WC gives a neutral missing Li atom (site 3 of 8) in Li16TaNbP8O (R3) (27-atom supercell) a calculated largest energy gap near the Fermi level of 1.780 eV and a calculated E_LUMO − E_HOMO of 0.000 eV.
MACE-MPA-0 (machine-learned potential) predicts that Ti2SnGeO8 (P-1) has an atomic volume of 10.9 Å3/atom.
optB88-vdW predicts that SnGe (R-3m) has a density of electronic states g(E) within roughly 0.4 eV on either side of the Fermi level of 0.063 states/eV per atom.
PBE0@PBE gives a nanosheet of antimony selenide (Pnma) (1-layer slab) an IP of 5.83 eV. Experiment gives Sb2Se3 (orthorhombic, Pbnm setting, Pnma) an ionisation energy of 5.13 eV ((100) face, XPS valence band edge and secondary electron cut-off).
PBE gives K2SnTe3 (Cmce) an atomic volume of 37.8 Å3/atom. In experiments on it, the volume is 36.01 Å³/atom (170 K, diffraction).
r2SCAN predicts that Heusler VMn2Al (Fm-3m) (remark: doubtful) has a density of electronic states g(E) within roughly 0.2 eV on either side of the Fermi level of 0.636 states/eV per atom, a mean Fermi velocity ⟨v_F⟩ of 2.323 10⁵ m/s, a degree of spin polarisation around E_F of -89.61 % and a max. atomic spin moment m_s of 1.784 μB. Measurements on VMn2Al (Fm-3m) find an ordered moment of 1.5 μB (for Mn, give or take 0.3, by neutron diffraction).
PBE+D3(BJ) predicts that a neutral missing P atom (next to 3 Al and 1 Ga) in GaAlP2 (R3m) (28-site supercell, all Δμ = 0 relative to the elemental phases) (remark: doubtful: it includes the strain energy of another functional's geometry) has an E_form of 4.43 eV.
PBE gives the (100) surface of BaLi2GeS4 (I-42m) (16.7 Å film) a surface energy per unit area of 0.41 J/m².
HSE06+D3(BJ) predicts that wurtzite zinc selenide (10-10) (d_slab = 7.0 Å) has a calculated minimum direct band gap of 2.853 eV. In the lab, bulk ZnSe (wurtzite, P63mc) shows a band gap of 2.8 eV (0 K, direct).
PBE gives Al replacing Sn in a sheet of TiSn2Se6 (1 in every 6 substituted) a unit-cell parameter a of 3.704 angstrom, a unit-cell parameter b of 19.67 angstrom, a thickness between the outermost atoms of 3.245 angstrom, a mean dopant–neighbour distance over the 6 closest atoms of 2.603 angstrom and a relative change in area per atom of -2.122 %.
AM05 predicts that palladium silicide (Fm-3m) (remark: doubtful: the average over energy may be far from the value at the Fermi level itself, and can even change the other way) has a density of electronic states g(E) within roughly 0.4 eV on either side of the Fermi level of 0.453 states/eV per atom.
rev-vdW-DF2 predicts that a nanosheet of Sn2CuO3 (P4/nmm) (1-layer slab) has a density of electronic states g(E) within roughly 0.2 eV on either side of the Fermi level of 0.186 states/eV per atom.
MACE-MPA-0 (machine-learned potential) gives Cl replacing Te (site 2 of 7) in GeBi2Sb2Te7 (P3m1) (1 in every 21 substituted) (remark: doubtful: it includes the strain energy of another functional's geometry) a substitution energy of -0.68 eV.
SevenNet-l3i5 (machine-learned potential) gives TiBiSc2O6 (R3) an atomic volume of 12.6 Å3/atom.
HSE06@PBE gives HZO (0 1 0) (Pmmn) (d_slab = 7.1 Å) a calculated minimum direct band gap of 5.518 eV.
LDA gives In4Ga4SSe7 (P3m1) a ΔH_f of -0.52 eV atom⁻¹.
r2SCAN gives a neutral H interstitial in L12 Cu3Au (32-atom supercell) a density of electronic states g(E) within roughly 0.4 eV on either side of the Fermi level of 0.275 states/eV per atom.
PBE predicts that costibite cobalt antimony sulfide (1 0 0) (d_slab = 8.9 Å) has a density of electronic states g(E) within roughly 0.2 eV on either side of the Fermi level of 0.692 states/eV per atom.
PBE+D3 predicts that In3AsSb2 (0 1 0) (Imm2) (d_slab = 6.9 Å) has a surface energy per unit area of 0.54 J/m².
PBE predicts that sodium chromate (Cmcm) (remark: doubtful) has a calculated largest energy gap near the Fermi level of 2.768 eV and a calculated E_LUMO − E_HOMO of 2.768 eV.
WC gives fcc aluminum (1 1 0) (d_slab = 14.2 Å) a calculated energy band gap of 0.00 eV. In experiments on bulk Al (Fm-3m), the band gap is 0 eV (a metal, no gap).
EAM (force field) gives the (111) surface of beta-MgPd3 (Pm-3m) (6.8 Å film) a surface energy per unit area of 1.09 J/m².
r2SCAN+D4 predicts that the (100) surface of In (I4/mmm) (15.4 Å film) (remark: doubtful: it includes the strain energy of another functional's geometry) has a surface energy per unit area of 0.51 J/m². When In (I4/mmm) is measured, the mean surface energy is 0.63 J/m² (generally measured just below the melting point).
r2SCAN predicts that a neutral missing S atom in sodium tetrathiotantalate (P-43m) (32-site supercell, all Δμ = 0 relative to the elemental phases) has an E_form of 4.07 eV.